Computed values

compound, symmetry, case, method, remark, result, experiment
NO2, P-1, -, r2SCAN+D4, -, volume 12.9 Å³ per atom, "NO2 (P21/c): volume 13.54 Å³/atom (228 K, diffraction)"
Al₂B₃P₄Sb, No. 160, -, PET-OMAD-S (machine-learned potential), without LO-TO splitting, highest zone-center phonon 742 cm⁻¹, -
Cd₂SnHgS₂Te₂, No. 8, -, HSE, doubtful: the cell and its end members may not have kept one structure, energy of mixing from CdHgSTe and CdSnSTe in the Cm structure 38.89 meV/atom, -
intermetallic RuAl, No. 141, -, HSE, -, calculated band gap 0.00 eV, "RuAl (Pm-3m): band gap 0 eV (metallic, no gap)"
Al₃N₂P, No. 119, lattice fixed to that of Ga₃N₂P, GGA-PBEsol, without LO-TO splitting, highest zone-center phonon 610 cm⁻¹, -
MnWV4, I-4m2, -, r²SCAN, -, density 8.814 g/cm³; mean distance to the nearest neighbour 2.584 Å; mean distance from W to its 16 nearest neighbours 2.906 Å; mean distance from Mn to its 16 nearest neighbours 2.908 Å, -
EuAg2GaGe, I4mm, -, LDA, -, magnetic moment 1.36 μB per atom, -
MgAs₂O₆, No. 162, [112̄0] axis strained uniaxially by -1.6%, HSE, -, "calculated smallest direct gap 5.769 eV; energy relative to the unstrained cell 2.659 meV/atom; uniaxial stress, positive in tension -5.344 GPa", -
intermetallic Hf₂MoCu, No. 225, lattice fixed to that of Hf₂MoPd, sX-LDA, -, density of states within about 0.2 eV of the Fermi level 0.572 states/eV per atom; mean Fermi velocity 4.997 10⁵ m/s, -
lutetium scandium hafnium carbide (LuSc₃Hf₂C₄), No. 5, -, PET-MAD-S 1.6 (machine-learned potential), -, volume 15.6 Å³ per atom, -
GaAl2N2Sb, I-4m2, -, PET-OMat-S (machine-learned potential), -, lowest optical phonon at the zone centre (negative if imaginary) 20.43 cm⁻¹, -
Ti2Ni3, C2/m, -, r²SCAN, -, volume 12.5 Å³ per atom, -
ScTiRh, P-62m, -, GGA-PBEsol, -, lowest optical phonon at the zone centre (negative if imaginary) 77.68 cm⁻¹, -
Cd₆Si₂N, No. 225, lattice fixed to that of Mg₆Si₂N, HSE, -, density of states within about 0.2 eV of the Fermi level 0.212 states/eV per atom, -
intermetallic BaNiLiGa, No. 160, -, GGA-PBEsol, without LO-TO splitting, highest zone-center phonon 401 cm⁻¹, -
intermetallic Mo₃Ir, No. 223, [111] axis strained uniaxially by +2%, mBEEF, -, volume 15.0 Å³ per atom, -
BaYAgSSe₂, No. 63, -, GGA-PBEsol, -, hole mass (harmonic mean over directions) 0.391 m_e; shear modulus (Hill average) 31.50 GPa; Young's modulus (Hill average) 79.09 GPa; Poisson's ratio (Hill average) 0.256; longitudinal speed of sound in a polycrystal 4.050 km/s, -
ordered Mg₀.₆Hg₀.₄Te, No. 160, -, PET-MAD-S 1.6 (machine-learned potential), -, lowest optical phonon at the zone centre (negative if imaginary) 15.13 cm⁻¹, -
MoIn₂SbO₈, No. 65, -, SevenNet-0 (machine-learned potential), not the ground state, bulk modulus 175 GPa, -
zinc oxide (ZnO), -, -, AM05, -, volume 11.9 Å³ per atom, "volume 11.90 Å³/atom (298 K, diffraction)"
K2PdH6, Fm-3m, -, LDA, doubtful, hole mass (harmonic mean over directions) 2.237 m_e, -
sodium lutetium ruthenium hydride (NaLuRuH₆), No. 216, -, PBEsol+DMFT, -, calculated band gap 2.77 eV, -
Zr₂CAs, No. 194, -, LAK, -, formation energy -1.05 eV per atom, -
hafnium zirconium tin sulfide (HfZrSnS₆), No. 146, -, r2SCAN+D3(BJ), -, formation energy -1.40 eV per atom, -
rubidium gold fluoride (Rb₂AuF), No. 166, -, DD-RSH-CAM, -, calculated band gap 3.28 eV, -
CuAu-type CuInS₂, -, -, revPBE0, -, calculated band gap 1.86 eV, "CuInS2 (tetragonal, I-42d): band gap 1.5 eV (direct)"
ordered K₀.₅Na₀.₅Mg₀.₅Zn₀.₅P, No. 25, -, r²SCAN, -, static dielectric constant 14.1, -
MgScNO, No. 123, -, r2SCAN+D3(BJ)-ATM, doubtful, static dielectric constant 26.9, -
intermetallic Au₂PdIn, No. 119, -, r2SCAN+rVV10, -, density of states within about 0.2 eV of the Fermi level 0.369 states/eV per atom, -
OsSi₄P₄, No. 1, [010] axis strained uniaxially by +3%, GGA-PBEsol, -, volume 16.9 Å³ per atom, -
cesium thallium chloride (Cs₄TlCl₅), No. 79, [100] axis strained uniaxially by +2.4%, GGA-PBEsol, without LO-TO splitting, highest zone-center phonon 124 cm⁻¹, -
yttrium scandium oxide (Y₃ScO₆), No. 148, "uniaxially strained by +2% along [112̄0], zero transverse strain", MACE-MPA-0 (machine-learned potential), -, "energy relative to the unstrained cell 4.222 meV/atom; uniaxial stress, positive in tension 4.614 GPa", -